First-principles data

Compound  Space group  Case  Method  Remark  Result  measured
Cd₃ZnSTe₃  #160  +3% equibiaxial strain in (112̄0), other strain components zero  PET-OMat-S+D3(BJ) (machine-learned potential)  without LO-TO splitting  highest zone-center phonon frequency 247 cm-1  -
Ca₂SnTe₃  #71  -  DFT-LDA  -  formation energy -1.24 eV/atom  -
MgTe  #216  +1.2% uniaxial strain parallel to [110]  DFT-LDA  -  volume 32.3 Å³/atom  unstrained MgTe (P63mc): volume 32.42 Å³/atom (diffraction)
HfV₂SiC₄  #156  -  DFT (PBEsol)  -  formation energy 0.06 eV/atom  -
Li₄Hf₂ZnIn₅  #139  -  DFT (r2SCAN)  -  formation energy -0.27 eV/atom  -
Ag₂PbBr₄  #12  under biaxial strain of -0.75% in the (010) plane  DFT (PBEsol)  -  theoretical smallest direct gap 2.415 eV  -
γ′-Pt₃Al  -  under biaxial strain of +1.6% in the (110) plane  CHGNet 0.3.0 (machine-learned potential)  without LO-TO splitting  highest zone-center phonon frequency 242 cm-1  -
NaInSTe  #9  -  hybrid DFT (HSE06)  -  formation energy -0.85 eV/atom  -
Sc₂HfN₂  #71  -  TM  -  density of states within about 0.4 eV of the Fermi level 0.461 states/eV per atom  -
CaMnSi₂O₆  #148  -1% uniaxial strain parallel to [112̄0]  r²SCAN+rVV10  -  net magnetic moment 0.50 μB/atom  -
CsGaH₄  #216  -  DFT (r2SCAN)  -  lattice constant a 7.891 Å; density 2.793 g/cm³; mean distance to the nearest neighbour 1.870 Å  -
ZrGeO4  I41/a  at 15 GPa  rigid-ion Morse (force field)  -  lowest optical phonon at the zone centre (negative if imaginary) 174.1 cm⁻¹  -
BaAu₂Ga₂  #139  -  HSE12s  -  density of states within about 0.2 eV of the Fermi level 0.477 states/eV per atom  -
Ga₂Sb  #194  +2.4% strain along [0001], no Poisson relaxation  DFT (r2SCAN)  doubtful  energy relative to the unstrained cell 2.943 meV/atom  -
CsRhTe2  R-3m  -  DFT (r2SCAN)  -  formation energy -0.72 eV/atom  -
WZnAl₂  #119  under biaxial strain of +1% in the (001) plane  PET-OMat-S (machine-learned potential)  -  lowest optical phonon at the zone centre (negative if imaginary) 132.0 cm⁻¹  -
TiNi₂  #227  -  HSEsol  -  bulk modulus 219 GPa  -
ScZrP₂  #141  -  PET-OMAD-S (machine-learned potential)  -  formation energy -1.53 eV/atom  -
AgCuZnSnTe₄  #82  -  DFT (r2SCAN)  -  lattice constant a 6.235 Å; lattice constant c 12.49 Å; density 5.920 g/cm³; mean distance to the nearest neighbour 2.636 Å  -
AuBiOTe  Cmme  -  PET-MAD-S 1.6 (machine-learned potential)  without LO-TO splitting  highest zone-center phonon frequency 375 cm-1  -
Y4ZrCu  P4/mmm  -  vdW-DF2  -  formation energy -0.07 eV/atom  -
SrLaAg₂Si₂  #164  -  DFT (PBEsol)  without LO-TO splitting  highest zone-center phonon frequency 277 cm-1  -
Cd₂Hg₂SeTe₃  #160  -  DFT (PBEsol)  without LO-TO splitting  highest zone-center phonon frequency 179 cm-1  -
Zr₂GaBi₃  #115  -  MS1  -  theoretical band gap 0.00 eV  -